Computed values

## Co2Ni2GeSi3 in No. 6, -3% (001) biaxial strain
PBEsol results
DOS near EF (about ±0.2 eV): 0.391 states/eV per atom

## Nb3Ga in Pm-3m
PBEsol results
enthalpy of formation: -0.2 eV atom⁻¹

## Sc3InO6 in No. 146, -2.4% strain applied along the [0001] axis
PBE results
atomic volume: 12 A^3/atom

## SnSiGe2 in R3m, +3% biaxial strain in the (0001) plane
PBE results
theoretical band-gap energy: 0.0 eV

## RuRhCo2 in No. 12
PBE results
a-axis lattice constant: 8.507 angstrom
b-axis lattice constant: 2.623 angstrom
unit-cell parameter c: 4.561 angstrom
crystallographic density Dx: 10.67 g/cm3
avg. NN distance rNN: 2.575 angstrom
cell angle beta (conventional cell): 100.1 °

## NbSiC2 in No. 156
PBEsol results
enthalpy of formation: 0.0 eV atom⁻¹

## niobium phosphide in No. 109, +1.5% (100) biaxial strain
PBEsol results
atomic volume: 16 A^3/atom

## Sc2YAlO6 in No. 187
HSE06 results
theoretical band-gap energy: 5.1 eV

## Bi2RuFeO6 in No. 146
vdW-DF-C09 results
remark: not the ground state
DOS near EF (about ±0.2 eV): 0.632 states/eV per atom
spin polarization near the Fermi level: 27.16 %
maximum spin magnetic moment on a single atom: 3.571 μB

## zincblende gallium(III) phosphide
PBEsol results
atomic volume: 21 A^3/atom
observed: volume = 20.24 Å³/atom (diffraction)

## NbHf3O8 in P2/m, +1% uniaxial strain along [010]
PBE results
remark: doubtful
DOS near EF (about ±0.4 eV): 0.277 states/eV per atom

## Co3Ni in No. 10
EAM (force field) results
remark: without LO-TO splitting
ω_max(Γ): 369 cm⁻¹

## ordered WS1.75Se0.25 in No. 156
rev-vdW-DF2 results
atomic volume: 18 A^3/atom

## titanium aluminide in No. 187, +1% (0001) biaxial strain
PBE results
DOS near EF (about ±0.2 eV): 1.326 states/eV per atom
average Fermi velocity: 2.875 10⁵ m/s
total energy per atom referenced to zero strain: 1.738 meV/atom
mean in-plane stress (negative in compression): 1.807 GPa

## Na3Ag2Cl5 in C2/m, +1.5% uniaxial strain along [001], other dimensions held
PET-OMat-S (machine-learned potential) results
total energy per atom referenced to zero strain: 0.698 meV/atom
uniaxial stress σ (positive in tension): 0.656 GPa

## CdSnSiGeO7 in No. 1, ε = +2.4% along [010], all other strain components zero
r2SCAN results
remark: doubtful
direction-averaged hole mass mh (harmonic mean): 2.677 m0

## stannite CZGSe in No. 121
PBEsol+D3(BJ)+U results
atomic volume: 20 A^3/atom
observed: volume = 21.73 Å³/atom (diffraction)

## Cs2Pb2Cl3Br3 in No. 47
PBE+SOC results
remark: doubtful: it includes the strain energy of another functional's geometry
enthalpy of formation: -1.6 eV atom⁻¹

## Ho2FeGa8 in No. 123
PBE results
remark: 4f levels left out
theoretical gap between occupied and unoccupied bands at the sampled k-points (may overestimate the band gap, reported as 0 below 0.1 eV): 0.00 eV

## Rh3Si2 in No. 164, +3% (10-10) biaxial strain
PBEsol results
DOS near EF (about ±0.2 eV): 0.261 states/eV per atom
total energy per atom referenced to zero strain: 22.79 meV/atom
mean in-plane stress (negative in compression): 8.599 GPa

## Ti3CoPd2Ge3 in No. 38
AM05 results
DOS near EF (about ±0.2 eV): 0.770 states/eV per atom

## HfSSe, sheet
PBEsol results
average in-plane Young's modulus Y2D: 75.35 N/m

## double perovskite Ca2TiSiO6
r²SCANh results
theoretical direct band gap: 3.762 eV

## Hf2GeSiO8 in Pmmm
PBE results
crystallographic density Dx: 7.498 g/cm3
avg. NN distance rNN: 1.910 angstrom
a-axis lattice constant: 3.024 angstrom
b-axis lattice constant: 6.464 angstrom
unit-cell parameter c: 6.635 angstrom
⟨d⟩ from the Hf site to its 6 NNs: 2.071 angstrom